Computed values

Ta2ScLuO8 (space group C2, no. 5) (lattice fixed to that of YLuTa2O8) was studied in HSE06, where its calculated direct band gap equals 5.601 eV.

Within WC, Ga2BAs2Sb (space group Imm2, no. 44) is found to have a calculated direct band gap of 0.844 eV.

Ti2HfGeC4 (space group P3m1, no. 156) was studied in LDA+SOC, where its calculated direct band gap equals 0.896 eV.

Within r2SCAN0+SOC, Mg3Cd4S5Se2 (space group R3m) is found to have a calculated direct band gap of 3.489 eV.

B1 SrSe ((001) in-plane biaxial strain of -2.4%) was studied in DSH, where its calculated direct band gap equals 4.217 eV. Measurements on unstrained SrSe (NaCl structure, Fm-3m) find a smallest direct gap of 4.47 eV (2 K, at X).

Within PBEsol, β-BeO ((110) in-plane biaxial strain of +1.5%) is found to have a calculated direct band gap of 6.854 eV. Measurements on unstrained BeO (wurtzite, P63mc) find a band gap of 10.5 eV (approximate value).

Within mBEEF, Ca4PBiBr2 (space group P2/m, no. 10) is found to have a calculated direct band gap of 1.240 eV.

Within PBEsol, HfSrO3 (space group Cmcm, no. 63) ((001) plane strained biaxially by +2%, remaining dimensions unchanged) is found to have a calculated direct band gap of 3.996 eV. In experiments on HfSrO3 (Pnma), the band gap is 6.1 eV (film, spectroscopic ellipsometry).

Al2Pd2VTa (space group P-4m2, no. 115) was studied in HSE06, where its calculated direct band gap equals 0.176 eV.

Within B1WC, GeTiO4 (space group P2/c) is found to have a calculated direct band gap of 4.015 eV.

Within HSE06, Al2GaIn2Sb5 (space group Imm2, no. 44) is found to have a calculated direct band gap of 1.024 eV.

Mg2Cd3STe4 (space group R3m, no. 160) was studied in r2SCAN+rVV10, where its calculated direct band gap equals 0.894 eV.